Calculated properties

* CH$_{5}$NO$_{2}$ (space group Pc, #7), at 4 GPa: r²SCAN+D3(BJ) frequency of the lowest Γ-point optical mode (negative values denote imaginary frequencies) 55.23 1/cm
* ScHf$_{2}$Pt$_{3}$ (space group P4/mmm, #123): PBEsol mean atomic volume 17.8 A^3/atom
* Ba$_{4}$PN (space group P2/m, #10): PBEsol (remark: doubtful) bulk resistivity at room temperature 130.7 μΩ·cm
* BiSeO (space group I4/mmm, #139), +1% uniaxial strain parallel to [001]: PBEsol calculated direct band gap 0.478 eV
* In$_{2}$Ga$_{3}$P$_{4}$As (space group Imm2, #44): LDA average electron effective mass 0.06 m0
* anatase TiO2 (space group I41/amd), +4.5% shear strain between [100] and [001]: PBEsol (remark: without LO-TO splitting) highest optical phonon frequency at Γ 622 1/cm [lab value: unstrained TiO2 (anatase, I41/amd): highest zone-centre phonon 639 cm⁻¹ (powder, Raman)]
* V2Mo3 (space group R-3m): HSE06 mean atomic volume 14.4 A^3/atom
* dipotassium sulfide (space group P4$_{2}$/mnm, #136): OFR2 mean atomic volume 39.4 A^3/atom [lab value: K2S (Fm-3m): volume 33.65 Å³/atom (diffraction)]